compound; space group; case; experiment; functional; remark; result
CsH₅P₂O₈; P1̄; -; -; PBEsol0; -; calculated band gap 8.30 eV
Ti2HfC; P63/mmc; -; -; PBEsol; without LO-TO splitting; highest zone-center phonon frequency 629 cm⁻¹
PdAuIn; I4mm; -; -; PET-OMAD-S (machine-learned potential); -; "elastic constant C11 128.3 GPa; elastic constant C12 132.3 GPa; elastic constant C13 132.7 GPa; elastic constant C33 180.6 GPa; elastic constant C44 32.78 GPa"
Ba₂IrNiZn₆; R3̄m; uniaxial [11̄00] strain of -2%; -; r2SCAN; -; "density of states within about 0.2 eV of the Fermi level 0.295 states/eV per atom; energy relative to the unstrained cell 1.170 meV/atom; uniaxial stress, positive in tension -0.855 GPa"
mu-Nb₆Co₇; -; -; -; r2SCAN; -; "density of states within about 0.4 eV of the Fermi level 0.997 states/eV per atom; spin polarisation near the Fermi level -9.60 %; largest spin moment on one atom 1.871 μB"
C₁₄H₁₆Cl₂N₂O₆; P1̄; -; volume 9.91 Å³/atom (180 K, diffraction); PET-MAD-S 1.6+D3(BJ) (machine-learned potential); -; volume 9.5 Å³ per atom
MgMnCl₄; P2/m; -; -; HSE06; -; calculated band gap 4.91 eV
TaNb₂N₃; Immm; under 3 GPa pressure; -; r2SCAN; -; "lattice constant a 3.103 Å; lattice constant b 4.389 Å; lattice constant c 9.388 Å; density 10.62 g/cm³; mean distance to the nearest neighbour 2.169 Å; shortest distance from N to its first shell of neighbours 2.138 Å"